Calculated properties

## 6R-TaSe2 (space group R3m), Ge substituting for Se (site 1 of 4), 1 in 16
MACE-MPA-0 (machine-learned potential) results
remark: doubtful: it includes the strain energy of another functional's geometry
substitution energy: 2.09 eV

## CGa13N (space group R3m)
PBEsol results
bulk modulus K: 73 GPa

## ordered Sr0.5Ca0.5Ag (space group Pmma), neutral vacant Ca site, 32-atom cell
HISS results
electronic DOS in a window of about ±0.4 eV centered on the Fermi energy: 0.454 states/eV per atom

## Al2Ga2NP3 (11-20) (space group P3m1), 9.2 Å film
HSE06 results
CBM depth below vacuum: 3.47 eV

## Mo3Se7TeTi (space group P1), Cl substitutional on Se (site 3 of 7), 1 in 14
HSE06+D3(BJ) results
substitution energy: 0.14 eV

## S2Se2SnW (space group Cm), sheet, 3 layers
LDA results
remark: doubtful
work function φ: 5.93 eV

## ZnZr5 (110) (space group P4/mmm), 6.7 Å film
HSEsol results
remark: doubtful: it includes the strain energy of another functional's geometry
surface energy per unit area: 1.68 J/m²

## As2Sc3 (010) (space group Pnma), 3.9 Å film
r2SCAN results
calculated band gap E_g: 0.00 eV

## CdMgSeTe (space group Cc)
r2SCAN results
ΔE_f: -0.95 eV/atom

## orthorhombic CaGeO3 perovskite
r2SCAN results
lattice parameter along the a axis: 5.286 Å
lattice constant b: 7.448 Å
length of lattice vector c: 5.261 Å
crystal density: 5.154 g/cm^3
⟨d_NN⟩: 1.984 Å
minimum nearest-neighbour distance: 1.897 Å
measured: a = 5.27, b = 7.447, c = 5.261 Å (single crystal, 295 K, single-crystal X-ray diffraction, on the paper's own axes), density 5.17 g/cm³ (perovskite)

## AgBr3Rb (space group I4/m)
LDA results
remark: doubtful: it includes the strain energy of another functional's geometry
ΔE_f: -1.14 eV/atom

## ordered Si0.5Ge0.25Sn0.25 (space group I2_12_12_1), neutral Sn on the Si site (next to 2 Ge and 2 Si), 32-atom cell, from the pure elements
PBEsol results
defect formation energy: 0.11 eV

## Mg6NiO8 (space group Fm-3m), neutral vacant Mg site, 30-atom cell, from the pure elements
MS0 results
remark: doubtful: it includes the strain energy of another functional's geometry
defect formation energy: 8.80 eV

## Co2Cu5 (space group R-3m), Ga substitutional on Co, 25% Ga
vdW-DF-cx results
electronic DOS in a window of about ±0.4 eV centered on the Fermi energy: 0.539 states/eV per atom
DOS spin polarization near E_F: -38.87 %
net magnetic moment of the simulation cell (spin only): 4.514 μ_B
largest on-site spin moment: 1.588 μ_B

## AgPt4 (001) (space group C2/m), 6.0 Å film
TASK results
electronic DOS in a window of about ±0.2 eV centered on the Fermi energy: 1.283 states/eV per atom

## beta-F6Na2Th (10-10), 10.4 Å film
r2SCAN results
CBM depth below vacuum: 1.11 eV